Calculated properties

compound	symmetry	case	theory	remark	result	measured
GdCr4Si2	P42/mnm	-	PBE+U	-	enthalpy of formation -0.2 eV/atom	-
2H-SiC	P63mc	-1.5% uniaxial strain along [11-20]	DFT-PBEsol	without LO-TO splitting	highest Γ-point phonon frequency 831 cm⁻¹	unstrained SiC (3C (zinc blende), F-43m): highest zone-centre phonon 797.5 cm⁻¹ (292 K, FTIR reflectance)
B2 AgLi	-	-	DFT-PBEsol	without LO-TO splitting	highest Γ-point phonon frequency 340 cm⁻¹	-
γ-Ge3N4	-	-	PET-OMAD-S (machine-learned potential)	-	energy relative to the P63/m phase 47.95 meV atom⁻¹	-
cubic PbCsCl3	-	-	SevenNet-0 (machine-learned potential)	-	volume per atom 38 Å3/atom	volume 35.22 Å³/atom (diffraction)
trigonal ordered ZrS1.5Te0.5	P3m1	+1.5% biaxial strain in the (0001) plane	PBE+D3(BJ)	-	volume per atom 24 Å3/atom	-
tetragonal SnPbRb2Br6	P4/m	at 4 GPa	DFT (LDA)	-	volume per atom 31 Å3/atom	-
Ni6MoSi6	P6/mmm	-	r2SCAN+rVV10	-	enthalpy of formation -0.5 eV/atom	-
monoclinic PtSn2TiSe8	C2/m	-	MACE-MPA-0 (machine-learned potential)	without LO-TO splitting	highest Γ-point phonon frequency 204 cm⁻¹	-
orthorhombic NbCrO4	Cmmm	-	MACE-MPA-0 (machine-learned potential)	-	Hill-averaged shear modulus GH 90.38 GPa; Hill-averaged Young's modulus 237.2 GPa; Poisson's ratio (Voigt–Reuss–Hill average) 0.312; speed of sound (longitudinal, polycrystalline) 8.057 km s⁻¹; polycrystalline transverse sound velocity 4.211 km s⁻¹; θD from elastic constants 624.2 K	NbCrO4 (alloy, P42/mnm): shear modulus 100 GPa, Young's modulus 253 GPa
tetragonal Ga2MgGeN4	I-4	-	PET-MAD-S 1.6 (machine-learned potential)	-	bulk modulus B0 175 GPa	-
HfWO4	Pc	+1% uniaxial strain along [001]	DFT-PBEsol	-	density of states within about 0.4 eV of the Fermi energy 0.342 states/eV per atom	-
MnS	Fm-3m	at 2 GPa	DFT-r2SCAN	doubtful: it includes the strain energy of another functional's geometry	enthalpy difference with respect to the NiAs-type structure -364.1 meV atom⁻¹	-
tetragonal NbCoLa2S6	P4/mmm	-	MACE-MPA-0 (machine-learned potential)	-	enthalpy of formation -1.2 eV/atom	-
Ru2Ge3	P-4c2	+1.5% biaxial strain in the (001) plane	HSE06@PBE	-	calculated band-gap energy 0.7 eV	unstrained Ru2Ge3 (tetragonal high-temperature phase, P-4c2): band gap 0.34 eV (high-temperature phase, gap derived from resistivity, resistivity vs temperature)
rhombohedral Al2LuLaO6	R32	+2.4% biaxial strain in the (0001) plane, other dimensions held	DFT-r2SCAN	doubtful	total energy per atom referenced to zero strain 18.57 meV atom⁻¹	-
monoclinic Nb5ZrC6	C2/m	-	DFT-r2SCAN	-	ρ 7.545 g/cm³; mean NN distance 2.237 Å; lattice parameter along the a axis 10.09 Å; length of lattice vector b 4.520 Å; c lattice constant 6.388 Å; conventional unit cell angle β 108.4 deg	-
rhombohedral TiBaO3	R3m	+1.6% biaxial strain in the (0001) plane	PET-MAD-S 1.6 (machine-learned potential)	-	volume per atom 13 Å3/atom	unstrained TiBaO3 (R3m): volume 12.84 Å³/atom (diffraction)
InAlB2Sb4	Cm	-2% biaxial strain in the (001) plane	DFT-PBE	-	density of states within about 0.2 eV of the Fermi energy 0.129 states/eV per atom	-
TiO2 (anatase)	-	-	rev-vdW-DF2	-	volume per atom 12 Å3/atom	volume 11.37 Å³/atom (298 K, diffraction)
Ir2CoAl3	C2/m	-2.4% uniaxial strain along [010]	DFT-PBE	-	density of states within about 0.4 eV of the Fermi energy 0.303 states/eV per atom; spin polarization near EF 14.55 %; max. atomic spin moment ms 0.283 μ_B	-
B6N5P	R3	-	DFT-PBE	-	calculated band-gap energy 3.7 eV	-
trigonal ReMo3S5Se3	P3m1	+1.6% biaxial strain in the (0001) plane	DFT-PBE	-	magnetization M 0.0 μB per atom	-
tetragonal MgF2	-	-1.2% biaxial strain in the (001) plane	DFT-PBEsol	-	static k value 5	unstrained MgF2 (P42/mnm): static permittivity 5.1 (hundreds of MHz to tens of GHz)
tetragonal ordered Sn0.5Ge0.5Pb3	P-42m	+1.5% biaxial strain in the (001) plane	DFT-r2SCAN	-	volume per atom 39 Å3/atom	-
tetragonal ordered CsBr0.5I0.5	P4/mmm	-	PET-MAD-S 1.6 (machine-learned potential)	-	volume per atom 45 Å3/atom	-
hexagonal Laves phase Os2Y	-	-	DFT-PBEsol	-	enthalpy of formation -0.3 eV/atom	formation enthalpy -74.4 kJ/mol (powder, direct synthesis calorimetry at 1473 K)
rhombohedral NaPF6	R-3	-	DFT (LDA)	-	lowest Γ-point phonon frequency excluding acoustic modes (imaginary reported as negative) 110.3 cm⁻¹	-
tetragonal Ru2CeSi2	I4/mmm	-2% biaxial strain in the (100) plane	DFT-PBEsol	-	density of states within about 0.2 eV of the Fermi energy 1.060 states/eV per atom; max. atomic spin moment ms 0.000 μ_B; total energy per atom referenced to zero strain 9.471 meV atom⁻¹; average in-plane stress (σxx + σyy)/2 (tensile > 0) -4.870 GPa	-
monoclinic NbWSi4	C2/m	-	DFT-PBE	doubtful: it includes the strain energy of another functional's geometry	enthalpy of formation -0.4 eV/atom	-
orthorhombic VTiSi2	Immm	-	DFT-r2SCAN	-	density of states within about 0.2 eV of the Fermi energy 0.557 states/eV per atom; average band velocity magnitude at EF 4.592 10⁵ m/s	-
cubic SnAuMg2	F-43m	-	DFT-PBEsol	-	volume per atom 20 Å3/atom	-